Computed values

- NaGd3As2S2 (space group R-3m): r2SCAN+rVV10 density 6.07 g/cm³, energy above competing phases 50 meV/atom, cohesive energy 5.17 eV/atom
- Na4CuF6 (space group P-1): HSE06 hybrid DFT magnetic moment 0.09 μB/atom
- RbLuMg3Se5 (space group R3m): r2SCAN+rVV10 magnetic moment 0.00 μB/atom
- SrCrO2 (space group Cmcm): r2SCAN+U formation energy -2.50 eV/atom
- Cs2HgGePo4 (space group I-42m): HSE06 hybrid DFT calculated band gap 0.73 eV
- PdTcBr6 (space group C2/m): r2SCAN+rVV10 calculated band gap 0.88 eV
- Li4YScSi3 (space group Pm): DFT (PBE) density 2.68 g/cm³, energy above competing phases 87 meV/atom, cohesive energy 3.58 eV/atom, states at Fermi level 0.14 per eV per atom
- NbSeBr (space group P-1), no spin: r2SCAN meta-GGA volume 25.5 Å³/atom
- Sr2LaTa3O11 (space group Immm): r2SCAN meta-GGA magnetic moment 0.00 μB/atom
- KTaO3 (space group Pm-3m): r2SCAN+rVV10 formation energy -2.98 eV/atom [expt.: formation enthalpy = -1408 kJ/mol (perovskite, powder, calorimetry)]
- chromium antimonate (space group P21/c): r2SCAN+U formation energy -1.99 eV/atom
- Mg2In5Ga (space group P4mm): DFT (PBE) density 5.84 g/cm³, energy above competing phases 21 meV/atom, cohesive energy 2.19 eV/atom, states at Fermi level 0.46 per eV per atom
- Eu2MgCl6 (space group P-3): r2SCAN meta-GGA density 4.25 g/cm³, energy above competing phases 50 meV/atom, cohesive energy 4.05 eV/atom
- tungsten(III) fluoride (space group Im-3): r2SCAN+U magnetic moment 0.00 μB/atom
- ThGeTe4 (space group Cmc21): r2SCAN+rVV10 formation energy -0.75 eV/atom
- CeNiAl4 (space group Cmcm): r2SCAN meta-GGA volume 17.7 Å³/atom [expt.: volume = 18.17 Å³/atom (diffraction)]
- EuZrN2 (space group Fd-3m): r2SCAN meta-GGA largest atomic moment 6.44 μB, magnetisation 1.41 T, size of the spin polarisation at Fermi level 77 %, lead of parallel spins over the best other order 15 meV per magnetic atom
- CaTcO4 (space group I41/a): r2SCAN meta-GGA density 4.32 g/cm³, cohesive energy 5.54 eV/atom
- Ta7Co4B7Te2 (space group Cm): r2SCAN+rVV10 (remark: the magnetic order is undecided) largest atomic moment 0.73 μB, magnetisation 0.00 T, size of the spin polarisation at Fermi level 0.0 %, lead of parallel spins over the best other order -1 meV per magnetic atom
- CoNi5Pt2 (space group P4/mmm): r2SCAN meta-GGA density 12.94 g/cm³, energy above competing phases 0 meV/atom, cohesive energy 5.01 eV/atom, states at Fermi level 1.00 per eV per atom
- CsSmMgTe3 (space group Cmcm): DFT (PBE) density 4.77 g/cm³, energy above competing phases -17 meV/atom
- EuBeSiO4 (space group I-4): r2SCAN+rVV10 magnetic moment 1.00 μB/atom
- Pd2SeS3 (space group P1): r2SCAN, on the structure from r2SCAN+rVV10, of the electrons alone refractive index in r2SCAN 3.467, birefringence in r2SCAN 1.321
- rubidium tetrachloroferrate(III) (space group Cc): r2SCAN+U+rVV10 density 2.54 g/cm³